Calculations on NiCu3Al4 [No. 65] with PBEsol+DMFT yield a maximum PM-phase persistent d-shell moment of 0.025 μ_B, a largest instantaneous d-shell moment m_inst of 0.899 μ_B and a quasiparticle mass enhancement factor m*/m_b of 1.025.

With GGA-PBEsol, we obtain for the (1 1 0) facet of MoGeO4 [No. 109] (d_slab = 4.5 Å) a surface energy σ of 0.67 J/m².

Calculations on Mn at the Ni position in Ni2Zr2Ge3 [No. 11] (on 1 of 8 sublattice sites) with HSE yield a ΔE_sub of 2.42 eV.

With evGW@r²SCAN, we obtain for Y at the La position in potassium lanthanum sulfide (KLaS2) [No. 166] (on 1 of 7 sublattice sites) a computed widest gap in the density of states around E_F of 5.202 eV and a computed energy gap between occupied and unoccupied states of 5.202 eV. As measured, KLaS2 (R-3m) has a band gap of 3.82 eV (doped, band edge in photoluminescence excitation).

With HSE, we obtain for the (1 0 0) facet of FrAuSe [No. 63] (d_slab = 7.3 Å) a computed lowest direct bandgap of 2.458 eV.

Calculations on vanadium at the Ti position (site 1 of 4) in Ti4ZnAl11 [No. 99] (25% V-doped) with TASK yield a density of states within about 0.4 eV of the Fermi energy of 0.314 states/eV per atom.

With TM, we obtain for Y at the Sb position (6-fold site) in Sb4Te3 [No. 166] (on 1 of 16 sublattice sites) a ΔE_sub of -3.05 eV.

Calculations on a neutral Bi vacancy in PtPd9Bi2 [P4/mmm] (24-atom cell, from the pure elements) with HSE (remark: doubtful: it includes the strain energy of another functional's geometry) yield an E_f of 3.33 eV.

Calculations on CuZnAs [P-3m1] with GGA-PBEsol yield a volume per atom of 16.7 A^3/atom.

With DFT-LDA, we obtain for Hg at the Al position in GaAlPAs [No. 25] (on 1 of 8 sublattice sites) (remark: doubtful: it includes the strain energy of another functional's geometry) a ΔE_sub of 1.95 eV.

With GGA-PBEsol, we obtain for Pb substituting for Al (next to 2 As and 2 P) in Ga4Al2P3As3 [Pm] (1 in 4) a ΔE_sub of 2.24 eV.

With DFT-LDA, we obtain for Sb at the Te position (site 3 of 3) in ordered PbSe0.5Te0.5 [No. 6] (on 1 of 6 sublattice sites) a ΔE_sub of 1.02 eV.